Calculated properties

## monoclinic Sr2Ir2Al7Cd in P2/m
r2SCAN meta-GGA results
cell volume per atom: 20.6 Å^3/atom

## monoclinic PdAuAl2 in C2/m
TM results
cell volume per atom: 15.7 Å^3/atom

## rhombohedral F in R-3m, external pressure of 4 GPa
SevenNet-0+D3(BJ) (machine-learned potential) results
remark: doubtful: it relaxed to a cell whose proportions differ from the given one's by over 8%
cell volume per atom: 13.1 Å^3/atom

## monoclinic PdPtB in P2/m, (001) biaxial strain, ε = +0.75%
GGA-PBEsol results
cell volume per atom: 12.7 Å^3/atom

## rhombohedral S in R-3m
HSE06+D3(BJ) results
cell volume per atom: 19.9 Å^3/atom
measured: S (Fddd): volume 25.78 Å³/atom (diffraction)

## Cd3Hg2SSe4 in R3m
MACE-MPA-0 (machine-learned potential) results
cell volume per atom: 29.8 Å^3/atom

## rhombohedral COTe in R3m, ε_[11-20] = -1%, uniaxial
rVV10 results
cell volume per atom: 26.1 Å^3/atom

## tetragonal Cd2ZnS2Se in I4mm
OFR2 results
cell volume per atom: 19.6 Å^3/atom

## hexagonal Cd3Y3RhCuZn in P-62c
GGA-PBEsol results
cell volume per atom: 20.4 Å^3/atom

## C7H9N in C2/c, at 6 GPa
r2SCAN+D3(BJ) results
remark: doubtful: the cell isn't fully relaxed
cell volume per atom: 6.8 Å^3/atom
measured: C7H9N (C2/c) at ambient pressure: volume 9.41 Å³/atom (150 K, diffraction)

## monoclinic MnPSe4 in C2/m
r2SCAN+rVV10 results
cell volume per atom: 21.3 Å^3/atom

## HfZrSTeSe2 in Pm, -1.5% biaxial strain in the (100) plane
rev-vdW-DF2 results
cell volume per atom: 25.3 Å^3/atom

## Y2Ir6B in Fm-3m, -1% biaxial strain in the (001) plane
r2SCAN meta-GGA results
cell volume per atom: 15.2 Å^3/atom

## NbGe2 in I4/mmm, -1.5% biaxial strain in the (001) plane
HSE06 hybrid DFT results
cell volume per atom: 15.7 Å^3/atom

## orthorhombic CuNi2AuIn2 in Cmmm, ε_[001] = -1.5%, uniaxial
r2SCAN meta-GGA results
cell volume per atom: 16.9 Å^3/atom

## triclinic SrAs2Se3S in P1, P1 ordering, 36% unlike pairs
PET-MAD-S 1.6 (machine-learned potential) results
cell volume per atom: 29.5 Å^3/atom

## tetragonal MgY3Sn2 in P4/mmm
GGA-PBEsol results
cell volume per atom: 25.8 Å^3/atom

## hexagonal CsAs4N3O6 in P6/mmm
r2SCAN meta-GGA results
cell volume per atom: 17.6 Å^3/atom

## Ge3SiC4 in P-6m2
r2SCAN+rVV10 results
cell volume per atom: 15.1 Å^3/atom

## tetragonal Sc3ZrNi2 in P4/mmm
HSE06 hybrid DFT results
cell volume per atom: 18.4 Å^3/atom

## orthorhombic B7N3P3As in Imm2
GGA-PBEsol results
cell volume per atom: 9.2 Å^3/atom

## orthorhombic WNb2MoAs4 in Pmm2
PET-OMAD-S (machine-learned potential) results
cell volume per atom: 16.4 Å^3/atom

## orthorhombic ordered Sr0.75Ca0.25O in Cmmm
r2SCAN meta-GGA results
cell volume per atom: 16.4 Å^3/atom

## trigonal Ag4Cu5Al3 in P3m1
GGA-PBEsol results
cell volume per atom: 14.0 Å^3/atom